DFT results

InGa2AlO6(11-20) surface in R-3, rhombohedral, thickness t = 7.8 Å by r²SCAN+D4 => IP 7.55 eV
Ti7VCN7 in R3m, rhombohedral by HISS => DOS near EF (about ±0.4 eV) 0.320 states/eV per atom
K2AsOF5 in I4mm by GGA-PBEsol => relative permittivity εr (electronic contribution, averaged over directions) 2.126, direction-averaged n(0) 1.458, double refraction (ne − no) 0.020
InCrO2(11-20) surface in R-3m, rhombohedral, thickness t = 9.0 Å by MVS => electron affinity χ 3.43 eV
CdZn3Se2Te2 in Amm2, orthorhombic, As incorporated on the Te sublattice (As_Te) (next to 2 Cd and 2 Zn), 1/8 substitution by HSE => calculated maximum gap around the Fermi energy 1.161 eV, calculated HOMO-LUMO energy gap ΔEHL 0.000 eV
FeRhPdZn in F-43m, cubic by GGA-PBEsol => frequency of the lowest Γ-point optical mode (negative values denote imaginary frequencies) 166.1 cm^-1
stannite Cu2HgSnS4, Cd incorporated on the Hg sublattice (Cd_Hg), 1/4 substitution by HSE (remark: doubtful: it includes the strain energy of another functional's geometry) => energy of substitution -1.05 eV
NbMo3Al2C2 in P3m1 by r²SCAN-L => DOS near EF (about ±0.4 eV) 0.523 states/eV per atom
HfPt4Se10 in P-3m1, trigonal, neutral Se self-interstitial (Se_i), simulation box of 45 atoms by SOGGA => DOS near EF (about ±0.4 eV) 0.239 states/eV per atom
Sc3Ag4Ge2 in P31m, trigonal, neutral interstitial N (N_i), 27-atom supercell, referenced to the pure elements by HSE (remark: doubtful: it includes the strain energy of another functional's geometry) => defect formation energy -0.25 eV
Sn2Se3Te in Pm, Al substituting for Sn (next to 5 Se and 1 Te), 1 in 8 by r²SCAN+D3(BJ) => energy of substitution -0.62 eV
Pt4Cu3(100) surface in I4/mmm, tetragonal, thickness t = 5.4 Å by r²SCAN+SOC => work function 5.22 eV
Ta3Mo2 in I4/mmm by HSE => DOS near EF (about ±0.2 eV) 0.776 states/eV per atom
Be2H4BNO3F2 in R3, rhombohedral, Si incorporated on the B sublattice (Si_B), 1/4 substitution by HSE06+D3 => calculated maximum gap around the Fermi energy 3.289 eV, calculated HOMO-LUMO energy gap ΔEHL 3.289 eV, net μ_spin per cell 1 μ_B, maximum local spin moment 0.274 μ_B [expt.: undoped Be2H4BNO3F2 (R32): optical gap = 8.12 eV (UV absorption edge)]
RhZnSb(110) surface in F-43m, cubic, thickness t = 17.1 Å by r²SCAN+D3(BJ) => surface energy σ 1.32 J m⁻²
Mo2Ru5 in R-3m, rhombohedral by r²SCAN => E_f 0.16 eV atom⁻¹